Within DFT-r2SCAN, an orthorhombic Ta₃Mo(110) slab in Imma (slab thickness = 7.9 Å) is found to have a work function Φ of 3.96 eV.

tetragonal In₂Ga₄P₃As₃ in P4̄m2 was studied in DFT-r2SCAN, where its a equals 4.034 Å and its c lattice constant equals 17.18 Å.

orthorhombic LiVPO₅ in Pnma was studied in HSE03 (remark: doubtful), where its computed largest energy gap near the Fermi level equals 2.594 eV.

Within DFT-PBEsol, tetragonal CoNi₃Al₂ in P4mm is found to have a density of states within about 0.4 eV of the Fermi energy of 1.061 states/eV per atom, a spin polarization ratio near the Fermi energy of -22.17 % and a largest atomic spin magnetic moment of 0.615 Bohr magnetons.

Within DSH+SOC, wakefieldite (YVO₄) is found to have a computed largest energy gap near the Fermi level of 6.171 eV and a computed gap between the highest occupied and lowest unoccupied levels of 6.171 eV. When YVO4 (I41/amd) is measured, the band gap is 3.8 eV (zircon, single crystal, optical absorption and reflectance).

Within TASK, monoclinic Al₂Ga₃NP₄ in C2 is found to have an electron band mass of 0.33 m_e.

an orthorhombic ordered Cd₀.₈Hg₀.₂S₀.₈Se₀.₂(100) slab in Imm2 (slab thickness = 8.3 Å) was studied in DFT-HSE06, where its surface formation energy equals 0.34 J/m².

Within r2SCAN+D3(BJ)-ATM, Al substituting for Ge in Sr2ZrGeO6 in Fm-3m (1 in 4) (remark: doubtful) is found to have a cell spin magnetic moment of 0.333 Bohr magnetons and a largest atomic spin magnetic moment of 0.031 Bohr magnetons.